[PW91] HfO6Sn2Ti [Amm2, #38]: energy of formation = -2.4 eV per atom
[PET-MAD-S 1.6 (machine-learned potential)] Pb2SSe [R-3m]: energy of formation = -0.7 eV per atom
[PBE] GaO3Sc [C2/m, #12]: energy of formation = -2.7 eV per atom
[MACE-MPA-0 (machine-learned potential)] TiSiC2 [P3m1]: energy of formation = -0.1 eV per atom
[SCAN] GeN4Si2 [Cc, #9] (remark: doubtful: it includes the strain energy of another functional's geometry): energy of formation = -0.9 eV per atom
[PBEsol] HfZrTiN3 [I4mm]: energy of formation = -1.9 eV per atom
[MACE-MPA-0+D3(BJ) (machine-learned potential)] LaTiNO2 [Pmma]: energy of formation = -2.9 eV per atom
[MACE-MPA-0 (machine-learned potential)] Co2NiCu2 [R3m]: energy of formation = 0.0 eV per atom
[SCAN] O7Os2Sc2 [Fd-3m, #227] (remark: doubtful: it includes the strain energy of another functional's geometry): energy of formation = -2.2 eV per atom
[PBE] PPbSbZn [Pmm2, #25]: energy of formation = 0.0 eV per atom
[r2SCAN] Cu2Se2Tl [I4/mmm, #139] (remark: doubtful: it includes the strain energy of another functional's geometry): energy of formation = -0.3 eV per atom [measured: formation enthalpy -118.6 kJ/mol (298 K, EMF of cells with a Cu+ solid electrolyte)]
[PET-OMat-S (machine-learned potential)] Ba3SeTe2 [P3m1, #156], P3m1 ordering, 12% unlike pairs: energy of formation = -1.8 eV per atom
[LDA] Li2OsS6Ta [R3, #146] (remark: doubtful: it includes the strain energy of another functional's geometry): energy of formation = -0.8 eV per atom
[MS2] Ge2O8SiSn [C2/m, #12]: energy of formation = -2.0 eV per atom
[LDA] Br2Cr2IP [Pmm2, #25], in the ferromagnetic phase (remark: doubtful: it includes the strain energy of another functional's geometry): energy of formation = -0.4 eV per atom
[WC] In3Ni3Sn2 [Pm, #6] (remark: doubtful: it includes the strain energy of another functional's geometry): energy of formation = -0.1 eV per atom
[PET-MAD-S 1.6 (machine-learned potential)] N6Ti3V2Zr [Pmm2, #25]: energy of formation = -1.7 eV per atom
[PBEsol] cerium(III) vanadium(III) oxide [Pm-3m, #221]: energy of formation = -2.9 eV per atom
[r2SCAN+rVV10+SOC] C2PTa [R3m, #160] (remark: doubtful: it includes the strain energy of another functional's geometry): energy of formation = 0.3 eV per atom
[r2SCAN] AlBGa2Sb4 [Cm, #8]: energy of formation = 0.0 eV per atom
[LAK] HfO6PbSrZr [F-43m, #216] (remark: doubtful: it includes the strain energy of another functional's geometry): energy of formation = -3.3 eV per atom
[PBEsol] ordered Mg0.25Zn0.75Te [P3m1, #156] (remark: doubtful: it includes the strain energy of another functional's geometry): energy of formation = -0.5 eV per atom
[LDA] CaHg2P2 [I4/mmm, #139]: energy of formation = -0.3 eV per atom
[MS2] CuPt [Pm-3m, #221]: energy of formation = -0.1 eV per atom